Simulation summary

TiSi3C4 [Amm2], +1.5% [010] uniaxial strain / PBEsol on HSE06 bands + spin-orbit coupling (remark: doubtful) / mean electron mobility transverse to the applied stress at 300 K 706.7 cm² V⁻¹ s⁻¹
GaAlN2 [R3m], +1% [11-20] uniaxial strain / PBEsol on HSE06 bands + spin-orbit coupling / mean electron mobility transverse to the applied stress at 300 K 1413 cm² V⁻¹ s⁻¹ / hole mobility μ_h at 300 K (averaged over directions) 85.89 cm² V⁻¹ s⁻¹ / hole mobility parallel to the applied stress at 300 K 59.40 cm² V⁻¹ s⁻¹ / mean transverse hole mobility μ_h (⊥ loading axis, T = 300 K) 99.13 cm² V⁻¹ s⁻¹; vs experimental value: Al0.5Ga0.5N (alloy, P63mc): electron mobility 33.6 cm²/(V s) (film, doped, 1.4e+18 carriers per cm³, 295 K, Hall mobility, van der Pauw Hall effect); Al0.5Ga0.5N (alloy, wurtzite, P63mc): hole mobility 2.7 cm²/(V s) (film, 2.2e+17 carriers per cm³, p-type, Mg-doped, on AlN/sapphire template)